1. Zr4S2Se3Te3 [P3m1]: PBE+D3(BJ) C33 36.89 GPa, C44 8.09 GPa, Hill-averaged Poisson ratio 0.314
2. ScInN2 [R-3m]: WC C33 357.5 GPa, C44 89.60 GPa
3. tetragonal TiHfC2 [P4/mmm]: PBE C33 509.4 GPa, C44 165.6 GPa, Hill-averaged Poisson ratio 0.203, longitudinal sound velocity vl (polycrystalline) 7.243 km/s, vt (polycrystal) 4.421 km/s, Debye temperature derived from elastic moduli 644.5 K
4. tetragonal GaH2F [P4/mmm]: PW91 C33 259.5 GPa, C44 20.17 GPa, Hill-averaged Poisson ratio 0.242, longitudinal sound velocity vl (polycrystalline) 6.042 km/s, vt (polycrystal) 3.523 km/s, Debye temperature derived from elastic moduli 508.1 K
5. HgIn2S4 [P-42m]: PBE C33 41.08 GPa, C44 21.49 GPa, Hill-averaged Poisson ratio 0.277, longitudinal sound velocity vl (polycrystalline) 3.298 km/s, vt (polycrystal) 1.832 km/s, Debye temperature derived from elastic moduli 202.5 K
6. WS2 [P-3m1]: LDA C33 58.87 GPa, C44 27.25 GPa
7. tetragonal SnZrMg2O6 [P4/mmm]: LDA C33 350.9 GPa, C44 49.24 GPa
8. WZ aluminum arsenide: PBEsol C33 146.5 GPa, C44 30.79 GPa, Hill-averaged Poisson ratio 0.277, empirical Vickers hardness estimate 5.715 GPa, longitudinal sound velocity vl (polycrystalline) 5.772 km/s, vt (polycrystal) 3.205 km/s [expt.: AlAs (F-43m): longitudinal speed of sound 5.7 km/s (approximate, derived from GaAs/AlAs superlattice line frequencies with elastic model, along growth axis, Raman folded acoustic phonons); AlAs (zincblende, F-43m): Poisson's ratio 0.3, Vickers hardness 5 GPa]
9. wurtzite cadmium telluride: revPBE C33 58.18 GPa, C44 11.16 GPa, Hill-averaged Poisson ratio 0.319, longitudinal sound velocity vl (polycrystalline) 3.030 km/s, vt (polycrystal) 1.562 km/s, Debye temperature derived from elastic moduli 156.1 K [expt.: CdTe (F-43m): Poisson's ratio 0.4, Debye temperature 162 K; CdTe (zincblende, F-43m): longitudinal speed of sound 3.35 km/s, transverse speed of sound 1.7 km/s (300 K)]
10. tetragonal lead titanate [P4mm]: LDA C33 79.11 GPa, C44 62.59 GPa, Hill-averaged Poisson ratio 0.267, longitudinal sound velocity vl (polycrystalline) 4.721 km/s, vt (polycrystal) 2.660 km/s, Debye temperature derived from elastic moduli 383.5 K [expt.: C33 66 GPa (tetragonal), C44 65 GPa (single crystal, Brillouin scattering), Poisson's ratio 0.2 (perovskite, ceramic, approximate), Debye temperature 337 K (polycrystal, calorimetric, specific heat)]
11. trigonal Ni2NBr [P3m1]: LDA C33 177.6 GPa, C44 19.81 GPa, Hill-averaged Poisson ratio 0.405, longitudinal sound velocity vl (polycrystalline) 4.925 km/s, vt (polycrystal) 1.970 km/s, Debye temperature derived from elastic moduli 280.2 K
12. tetragonal SrBaGe2O6 [P4/mmm]: r2SCAN C33 299.9 GPa, C44 162.6 GPa
13. InAlP2 [P-4m2]: PBE C33 102.9 GPa, C44 49.31 GPa
14. rutile germanium dioxide [P42/mnm], at 5 GPa: PBE C33 530.3 GPa, C44 139.4 GPa [expt.: GeO2 (P42/mnm) at ambient pressure: C33 599.4 GPa (single crystal, ultrasonics); GeO2 (rutile structure, P42/mnm) at ambient pressure: C44 161.5 GPa (298 K)]
15. 1T-hafnium diselenide [P-3m1]: vdW-DF-cx C33 46.07 GPa, C44 17.54 GPa, Hill-averaged Poisson ratio 0.192
16. KNaSe [P4/nmm]: LDA C33 42.53 GPa, C44 9.78 GPa, Hill-averaged Poisson ratio 0.302, longitudinal sound velocity vl (polycrystalline) 3.824 km/s, vt (polycrystal) 2.038 km/s, Debye temperature derived from elastic moduli 219.8 K